First-principles data

* Nb4Hg (space group R-3m): DFT (r2SCAN) heat of formation 0.19 eV/atom
* Pt2Al3 (space group P-3m1), nonmagnetic calculation: DFT (r2SCAN) heat of formation -1.09 eV/atom [lab value: Pt2Al3 (P-3m1): formation enthalpy = -475 kJ/mol, or -0.9846 eV/atom (quoted from the de Boer and Pretorius compilations)]
* C7H5N3S2 (space group P1): r2SCAN+D4 heat of formation 0.19 eV/atom
* TlAg3Te2 (space group Pmmn): DFT (PBE) heat of formation -0.14 eV/atom
* Y6Pd2Sn (space group Immm): DFT (r2SCAN) heat of formation -0.63 eV/atom
* double perovskite LiLa2SbO6: DFT (r2SCAN) heat of formation -2.87 eV/atom
* KCu3S2 (space group P-3m1): DFT (r2SCAN) heat of formation -0.60 eV/atom
* Ca2Co2O5 (space group Ima2): DFT (r2SCAN) heat of formation -2.14 eV/atom